DFT results

With PET-MAD-S 1.6 (machine-learned potential), we obtain for rhombohedral PtSn₃S₈ in R-3m (remark: without LO-TO splitting) a highest phonon wavenumber at q = 0 (without LO–TO splitting) of 328 cm^-1. With HSE06, we obtain for monoclinic Cs₂RbIr₃S₆ in Cm a ρ_calc of 7.073 g/cm^3, an average nearest-neighbour interatomic distance of 2.625 Å, a unit cell dimension a of 6.448 Å, a lattice parameter b of 11.17 Å, a c-axis lattice parameter of 7.616 Å and a cell angle beta (conventional cell) of 106.4 deg. With PET-OMAD-S (machine-learned potential), we obtain for rhombohedral La₄Cd₃Ga in R-3m (cell parameters taken from La₄Zn₃Ga) a lowest zone-centre optic mode frequency (negative when imaginary) of 39.68 cm^-1. With WC, we obtain for trigonal CsGeSb in P3m1 a lowest zone-centre optic mode frequency (negative when imaginary) of 63.28 cm^-1. With r²SCAN, we obtain for monoclinic BaPd₂Sn₂ in C2/m (uniaxial strain ∥ [100]: +2.4%) a volume per atom of 26 Å³/atom. Calculations on tetragonal BaMgO₂ in P4/nmm (under 16 GPa pressure) with HSE06 yield a calculated E_g^dir of 4.487 eV. Calculations on tetragonal KAs₃ in I4/mcm with GGA-PBEsol yield a ρ_calc of 3.517 g/cm^3. Calculations on tetragonal Na₂CuPS₄ in I-4 with r²SCAN (remark: doubtful) yield a hole conductivity effective mass (directional harmonic mean) of 1.816 m_e. Calculations on rhombohedral InGaAl₃As₅ in R3m with LDA yield a volume per atom of 23 Å³/atom. With GGA-PBEsol, we obtain for orthorhombic VWCN in Pmn2₁ an enthalpy of formation of -0.7 eV atom⁻¹. Calculations on triclinic SrCaSb₄ in P-1 with GGA-PBEsol yield a bulk modulus of 34 GPa. With GGA-PBEsol, we obtain for 4H-ZnS in P6₃mc (uniaxial strain ∥ [11-20]: -2%) a lowest zone-centre optic mode frequency (negative when imaginary) of 54.31 cm^-1, a mean electronic dielectric constant ε_∞ of 6.070 and a n_∞ (orientational average) of 2.464. Experimentally, unstrained ZnS (F-43m) has an electronic permittivity of 5.13. Experimentally, unstrained ZnS (phase not stated) has a refractive index of 2.37 (mean index). With HSE06+D3(BJ), we obtain for Sr2TeCl2 in P-3m1 a volume per atom of 31 Å³/atom. With r²SCAN, we obtain for orthorhombic LaY₃Co₄ in Imm2 an enthalpy of formation of -0.1 eV atom⁻¹. Calculations on orthorhombic TaRuAgCu in Pmmm with GGA-PBEsol (remark: without LO-TO splitting) yield a highest phonon wavenumber at q = 0 (without LO–TO splitting) of 224 cm^-1. With r²SCAN, we obtain for Bi3SbSi2O10 in P1 a calculated bandgap energy of 3.2 eV.